Calculated properties

tetragonal ordered CdSn0.5Si0.5P2 (I-4), Cr(Si) center
functional: r2SCAN, against HSE06's band edges
defect's donor level, below the conduction-band bottom: 1.82 eV
defect's acceptor level, above the valence-band top: 1.25 eV
defect's deepest level, from the nearer band edge: 0.70 eV
peak of the defect's emission: 1.04 eV
defect's classical barrier to capture: 1.31 eV

tetragonal BiCaFS2 (P4/nmm)
functional: HSE06+D3
net moment: 0.0 μB per atom

orthorhombic Ba3IrO5 (Immm)
functional: r2SCAN
energy of formation: -2.3 eV per atom

orthorhombic As2BaPt (Cmcm)
functional: r2SCAN
theoretical band gap: 0.4 eV

hexagonal CoIn2La6 (P-62m)
functional: r2SCAN
volume: 31 Å³ per atom

ZrTi2O (Cmmm), (021) surface
functional: r2SCAN
surface energy: 2.0 J/m²

tetragonal HgRb2SnTe4 (I-42m), neutral V(Te) center, tellurium chemical potential at its upper limit
functional: r2SCAN+rVV10
defect formation energy: 1.2 eV

orthorhombic bismuth chromite
functional: r2SCAN+U
energy of formation: -1.9 eV per atom

Bi12NiIn3O28 (P1)
functional: r2SCAN
energy of formation: -1.2 eV per atom

Cu2GaBS4 (I-4)
functional: r2SCAN
theoretical band gap: 2.2 eV

orthorhombic Ca2O3Pd (Immm), neutral V(O) center, oxygen chemical potential at its upper limit
functional: r2SCAN
defect formation energy: 2.6 eV

orthorhombic CSiTa3 (Cmcm)
functional: r2SCAN
shear modulus: 134 GPa
Young's modulus: 342 GPa

TcAlGe (I4/mmm)
functional: r2SCAN
density: 6.77 g/cm³
energy above competing phases: 321 meV/atom
cohesive energy: 4.71 eV/atom
states at Fermi level: 0.45 per eV per atom

orthorhombic NYZr3 (Pmn2_1)
functional: r2SCAN
energy of formation: -0.8 eV per atom

monoclinic HgC4N2H14Cl4 (P2_1/c)
functional: HSE06
theoretical band gap: 3.4 eV

rhombohedral B2BaHfO6 (R-3c)
functional: r2SCAN
net moment: 0.0 μB per atom

strontium pyroantimonate weberite
functional: HSE06 with spin-orbit coupling where it matters, at 300 K
density-of-states mass of the electrons in HSE06: 0.33 mₑ

tetragonal LaOSn (101) surface (P4/nmm), slab: large
functional: the study of adsorption in HSE06+D4 (starting from r2SCAN+rVV10's structures)
adsorption energy of H by HSE06+D4: -0.07 eV

cubic In2Pd (111) surface (Fm-3m)
functional: r2SCAN+rVV10
surface energy: 1.0 J/m²

tetragonal GaSiTa4 (P4/nbm)
functional: r2SCAN
mean surface energy of the equilibrium shape: 2.63 J/m²
flatness of the equilibrium shape: 1.122
elongation of the equilibrium shape: 1
sphericity of the equilibrium shape: 0.96
formation energy of a 5 nm particle: -0.119 eV per atom

LaBi3Te6 (P21/m)
functional: HSE06
net moment: 0.0 μB per atom

triclinic Cu2Li5Ni3O10 (P-1)
functional: r2SCAN
net moment: 0.0 μB per atom

TiVB2 (Amm2)
functional: r2SCAN
density: 5.14 g/cm³
cohesive energy: 6.33 eV/atom
states at Fermi level: 0.469 per eV per atom

cubic ordered Hg0.25Cd0.75Se (P-43m), neutral V(Se) center
functional: r2SCAN+rVV10
change of the net moment by a vacancy: 0.00 μB

Sr3(BO3)2 (C2/m)
functional: HSE06
theoretical band gap: 5.1 eV

tetragonal P2Rh2Sr (I4/mmm)
functional: r2SCAN
energy of formation: -1.1 eV per atom

monoclinic CaTe4Y2 (111) surface (P2/m)
functional: r2SCAN
surface energy: 0.3 J/m²

orthorhombic LiN3Si2 (Cmc2_1)
functional: HSE06
theoretical band gap: 6.5 eV
experiment: band gap 6.4 eV (powder)

rhombohedral La3O6Y (R-3), Cr(Y) center
functional: the study of a defect (r2SCAN, against HSE06's band edges)
defect's formation energy in mid-gap, under the growth that favours it: 0.92 eV

monoclinic Ag2S4SiZn (011) surface (Pc)
functional: r2SCAN
surface energy: 0.3 J/m²

double perovskite Ba2MoNiO6
functional: r2SCAN+U+rVV10
largest atomic moment: 1.72 μB
magnetisation: 0.00 T
lead of parallel spins over the best other order: -15 meV per magnetic atom
experiment: ordered moment 2.04 μB (for Ni, neutron powder diffraction)

orthorhombic N5YZr4 (Immm)
functional: r2SCAN
net moment: 0.0 μB per atom